First-principles data

crystal; space group; theory; result; measured
V2SiO5; Fddd; HSE06; maximum magnitude of the atomic-sphere moment μ(V) 1.50 μB; -
tetragonal PdMo4Nb5; P4/mmm; r²SCAN; "lightness (L*) 82; CIELAB a* 3; color parameter b* 4; C*_ab 5"; -
ε-Al30Mg23; -; r²SCAN; PDOS(E_F) of aluminum 3p orbitals per eV per atom of Al 0.33; -
triclinic Mo3MgS4; P-1; r²SCAN; K_0 93 GPa; -
rhombohedral Zn2Pd7Sr3; R-3m; r²SCAN; "ε′(633 nm) -3.7; dielectric loss factor ε″ at 633 nm wavelength 21"; -
C14H18Co2N2O14; P-1; r2SCAN+U+rVV10; "main component V_zz of the EFG tensor at N -8.04 ×10²¹ V/m²; asymmetry parameter of the electric field gradient at N 0.41; magnitude of the N quadrupole coupling constant 3.97 MHz; highest zero-field quadrupole resonance frequency of the N nuclei 3.39 MHz; main component V_zz of the EFG tensor at Co 11.4 ×10²¹ V/m²; asymmetry parameter of the electric field gradient at Co 0.75"; -
Ba6Ge2I3Cl; C2/m; r2SCAN+rVV10; "Bader volume averaged over Ba sites 31.9 Å3; Bader volume averaged over Ge sites 51.9 Å3; Bader volume averaged over I sites 55.1 Å3; Bader volume averaged over Cl sites 35.9 Å3"; -
Fe2Sn; Pnma; r²SCAN; cell volume per atom 15.0 Å³/atom; Fe2Sn (P63/mmc): volume 13.45 Å³/atom (diffraction)
ScCu2Zn10; Fmmm; r²SCAN; "C44 79.0 GPa; C55 43.9 GPa; C66 52.1 GPa"; -
hexagonal Cu2Th; P6/mmm; r²SCAN; "magnitude of the Cu quadrupole coupling constant 45.6 MHz; highest zero-field quadrupole resonance frequency of the Cu nuclei 22.8 MHz"; -
hexagonal ordered Y2CTe0.5S0.5; P-6m2; r²SCAN; "absorption cross section per particle volume (C_abs/V) for a small sphere immersed in water, 400 to 700 nm 13 μm²/μm³; absorption cross section per particle volume (C_abs/V) for a small sphere immersed in water, 700 to 1350 nm 4.3 μm²/μm³"; -
monoclinic ordered Hf0.5Zr0.5O2; P21/c; HSE06; calculated VBM–CBM gap 5.37 eV; -